Computed values

According to PBE+SOC, Al2TiTa (P4/mmm) (superlattice period 1 + 1) has a N(E) within ~0.4 eV of EF of 0.679 states/eV per atom.
At the BLYP level, RbO3Br (R3m) (under biaxial strain of +1% in the (0001) plane, other dimensions fixed) (remark: doubtful: it relaxed to a cell whose proportions differ from the given one's by over 8%) shows a computed minimum direct band gap of 3.536 eV.
According to GGA-PBEsol, FeSi-type AlPd has a N(E) within ~0.2 eV of EF of 0.240 states/eV per atom.
At the PBE0@PBE level, berndtite (SnS2) (P-3m1) (ε_biax = -1% in the (0001) plane) shows a computed bandgap energy of 2.83 eV. Experimentally, unstrained SnS2 (P-3m1) has a band gap of 2.17 eV.
At the PET-OMAD-S (machine-learned potential) level, ordered K2Te0.25Se0.75 (Pm-3m) shows an isotropic aggregate VS of 1.811 km s⁻¹ and a Debye characteristic temperature from elastic data of 178.2 K.
At the GGA-PBEsol level, TiN (+1% [111] uniaxial strain) shows a phonon contribution to the basal-plane electrical resistivity at 300 K of 14.44 μΩ-cm, a phonon-limited resistivity along the c axis at 300 K of 14.88 μΩ-cm, an electron-phonon coupling constant λ of 0.680 and a conduction-electron mean free path at 300 K of 4.243 nm. Measurements on unstrained TiN (Fm-3m) find a resistivity of 25 μΩ cm (bulk). Measurements on unstrained TiN (face-centred cubic, Fm-3m) find a resistivity of 25 μΩ cm (298 K).
According to PBE+SOC, ZrHfCO (P4/mmm) has a N(E) within ~0.2 eV of EF of 0.348 states/eV per atom and a mean carrier speed at the Fermi energy of 7.628 10⁵ m/s.
According to GGA-PBE, InAgAu (F-43m) has a frequency of the lowest Γ-point optical mode (negative values denote imaginary frequencies) of 107.0 cm-1.
According to GGA-PBEsol, InAg (P-6m2) has a unit cell dimension a of 3.184 Å, a cell parameter along the c axis of 4.535 Å, a mass per unit volume of 9.286 g/cc and a mean NN distance of 2.919 Å.
At the TPSS level, SrC2-I (+2% [110] uniaxial strain) shows a computed bandgap energy of 1.88 eV.
At the GGA-PBEsol level, ZnTe (under biaxial strain of -3.6% in the (001) plane, other dimensions fixed) (remark: doubtful) shows a strain energy Es of 32.19 meV per atom.
According to GW (G₀W₀@LDA), rhombohedral TiBaO3 (ε_biax = +0.5% in the (0001) plane) has a computed minimum direct band gap of 4.378 eV. Measurements on unstrained TiBaO3 (tetragonal, P4mm) find a smallest direct gap of 3.05 eV (single crystal, 298 K, from k^2 extrapolation, optical absorption edge).
At the GGA-PBEsol level, AlTa2Ti (P4/mmm) shows a frequency of the lowest Γ-point optical mode (negative values denote imaginary frequencies) of 116.6 cm-1.
At the r²SCAN level, TiRuPtSi2 (I-4m2) (remark: without LO-TO splitting) shows an ω_max(Γ) of 580 cm-1.
At the DFT-LDA level, Ru2AlTi (P4/mmm) shows a N(E) within ~0.2 eV of EF of 0.634 states/eV per atom and a mean carrier speed at the Fermi energy of 3.866 10⁵ m/s.
At the GGA-PBEsol level, Ga2PAs (P3m1) shows a GH of 47.24 GPa, a Hill-averaged Young's modulus of 117.5 GPa, a c11 of 145.5 GPa, a c12 of 48.48 GPa and a c13 of 32.10 GPa.
According to PBE+D3, 3C-SiC has a computed bandgap energy of 1.38 eV. Experimentally, SiC (F-43m) has a band gap of 2.3 eV (3C, indirect).
At the GGA-PBEsol level, hcp Mg (ε_biax = +1.5% in the (0001) plane) (remark: without LO-TO splitting) shows an ω_max(Γ) of 254 cm-1. In experiments on unstrained Mg (hcp, P63/mmc), the highest zone-centre phonon is 7.23 THz, or 241 cm⁻¹ (290 K, Γ3+ mode, from force-constant fit to measured phonon data).
At the r²SCAN level, In (I4/mmm) (under 1.5 GPa) (remark: doubtful) shows a phonon contribution to the basal-plane electrical resistivity at 300 K of 8.899 μΩ-cm, a phonon-limited resistivity along the c axis at 300 K of 8.938 μΩ-cm, an electron-phonon coupling constant λ of 1.080 and a conduction-electron mean free path at 300 K of 8.370 nm. In the lab, In (I4/mmm) at ambient pressure shows a resistivity of 8.33 μΩ cm (in the basal plane, 298 K) and an electron–phonon coupling constant of 0.85 (point-contact (transport-like) lambda, free-electron model, point-contact spectroscopy). In the lab, In (tetragonal, I4/mmm) at ambient pressure shows a resistivity of 8 μΩ cm (single crystal, along c, 298 K).
According to GGA-PBEsol, InZrN2 (P4/mmm) (superlattice period 1 + 1) has an incompressibility of 201 GPa.
At the GGA-PBEsol level, MgPd2Ca2 (Immm) (using the Ca2Pd2Ag cell parameters) shows a mean NN distance of 2.778 Å and a ⟨d⟩ from the Mg site to its 4 NNs of 2.686 Å.
At the GGA-PBEsol level, NaNCO (R3m) shows a computed minimum direct band gap of 4.563 eV.
At the GGA-PBEsol level, ordered Sc0.5In0.5N (R-3m) shows a unit cell dimension a of 3.252 Å, a cell parameter along the c axis of 15.57 Å, a mass per unit volume of 6.561 g/cc and a mean NN distance of 2.264 Å.
According to GGA-PBEsol, YScN2 (R3m) (remark: doubtful) has a directionally averaged hole effective mass (harmonic mean) of 1.571 m0.
At the GGA-PBE level, HfAlCN (P3m1) (remark: doubtful: the gap is so narrow that the bands may be inverted) shows an electron band mass of 0.31 m0.
At the r²SCAN level, HfSiC2 (R3m) (ε_biax = -2.4% in the (0001) plane) shows a perpendicular strain ε⊥ along the (0001) normal of 1.208 %.
At the DFT-LDA level, A15 AlMo3 (using the Mo3Si cell parameters) shows a computed bandgap energy of 0.00 eV. When unstrained AlMo3 (Pm-3n) is measured, the band gap is 0 eV (a metal, no gap).
According to PET-OMAD-S (machine-learned potential), B2 AlRu (Pm-3m) (under 10 GPa) (remark: without LO-TO splitting) has an ω_max(Γ) of 346 cm-1.
According to GGA-PBE, beta-Sn (I4_1/amd) (ε_biax = +1.5% in the (001) plane) has a mean atomic volume of 28.9 A^3/atom. When unstrained Sn (I41/amd) is measured, the volume is 27.05 Å³/atom (diffraction).
According to GGA-PBEsol, ordered AlAs0.5Sb0.5 (P-4m2) (ε_biax = +2% in the (001) plane) has a GH of 33.02 GPa, a Hill-averaged Young's modulus of 82.91 GPa, a c11 of 104.9 GPa, a c12 of 23.64 GPa and a c13 of 42.90 GPa.
According to GGA-PBEsol, MgCd3O4 (Pm-3m) (remark: doubtful) has a N(E) within ~0.4 eV of EF of 0.029 states/eV per atom.
At the PET-OMAD-S (machine-learned potential) level, AlIn3Sb4 (P-43m) shows a polycrystalline longitudinal sound velocity of 3.630 km s⁻¹, an isotropic aggregate VS of 2.012 km s⁻¹ and a Debye characteristic temperature from elastic data of 207.8 K.